DFT results

Compound & Symmetry & Functional & Equilibrium volume V$_0$ within the random phase approximation (RPA) [Å3/atom] & lab value \\
\hline
Ba$_2$BiSbO$_6$ & Fm$\bar{3}$m & the RPA on the volume (on r2SCAN's orbitals) & 15.67 & volume = 15.79 Å³/atom (diffraction) \\
PaFe$_2$ & Fd$\bar{3}$m & the RPA on the volume (on r2SCAN's orbitals) & 15.31 & - \\
HfMo$_4$C$_5$ & R$\bar{3}$m & the RPA on the volume (on r2SCAN's orbitals) & 10.61 & - \\
rock-salt cesium hydride & Fm$\bar{3}$m & the RPA on the volume (on r2SCAN's orbitals) & 31.59 & volume = 32.40 Å³/atom (diffraction) \\
Hf2Sn4Nb2O13 & P1 & the RPA on the volume (on r2SCAN's orbitals) & 14.70 & - \\
Al$_3$O$_4$(OH) & C2 & the RPA on the volume (on r2SCAN's orbitals) & 7.94 & - \\
ordered Zr$_{0.5}$Ti$_{0.5}$Fe$_2$ & F$\bar{4}$3m & the RPA on the volume (on r2SCAN's orbitals) & 14.23 & - \\
La2HfO5 & Cmc21 & the RPA on the volume (on r2SCAN's orbitals) & 14.15 & - \\
Sr2Th4H13 & P3m1 & the RPA on the volume (on r2SCAN's orbitals) & 13.23 & - \\
lanthanum dialuminide (LaAl$_2$) & I4$_1$/amd & the RPA on the volume (on r2SCAN's orbitals) & 25.22 & - \\
chromium tetraboride (CrB$_4$) & Pnnm & the RPA on the volume (on r2SCAN's orbitals) & 7.39 & CrB4 (Immm): volume = 7.48 Å³/atom (293 K, diffraction) \\
Ir$_2$MnSn & P4/mmm & the RPA on the volume (on r2SCAN's orbitals) & 15.51 & - \\